{"formula": "HfO2", "sg": "P42/nmc", "xc": "DFT (LDA)", "volume [Å^3/atom]": 11, "experiment": "HfO2 (P21/c): volume 11.53 Å³/atom (diffraction)"}
{"formula": "Hf₂AlTiC₄", "sg": "No. 47", "case": "+1% strain applied along the [100] axis", "xc": "DFT (LDA)", "volume [Å^3/atom]": 11}
{"formula": "Fe₅ZnO₈", "sg": "No. 216", "xc": "MACE-MPA-0 (machine-learned potential)", "volume [Å^3/atom]": 12}
{"formula": "selenium", "sg": "No. 152", "xc": "PBE+D3", "volume [Å^3/atom]": 26, "experiment": "volume 26.10 Å³/atom (diffraction)"}
{"formula": "CdPdAl₂", "sg": "No. 225", "xc": "PET-OMAD-S (machine-learned potential)", "volume [Å^3/atom]": 16}
{"formula": "Y₂Ni₁₂P₇", "sg": "No. 174", "xc": "DFT-PBE", "volume [Å^3/atom]": 12}
{"formula": "Ag2In2Sn", "sg": "Cm", "xc": "DFT-PBEsol", "volume [Å^3/atom]": 21}
{"formula": "Ge₃Si₃N₈", "sg": "No. 5", "case": "(010) in-plane biaxial strain of +1.2%", "xc": "DFT-PBE", "volume [Å^3/atom]": 11}
{"formula": "Mo2S3Se", "sg": "P3m1", "xc": "PBE+D3(BJ)", "volume [Å^3/atom]": 18}
{"formula": "SiSn", "sg": "Imm2", "xc": "GFN1-xTB (tight binding)", "volume [Å^3/atom]": 27}
{"formula": "MgZnSe₂", "sg": "No. 160", "case": "(0001) in-plane biaxial strain of +0.75%", "xc": "PET-MAD-S 1.6 (machine-learned potential)", "volume [Å^3/atom]": 25}
{"formula": "CoAlNi", "sg": "No. 156", "xc": "EAM (force field)", "remark": "doubtful: it relaxed to a cell whose proportions differ from the given one's by over 8%", "volume [Å^3/atom]": 13}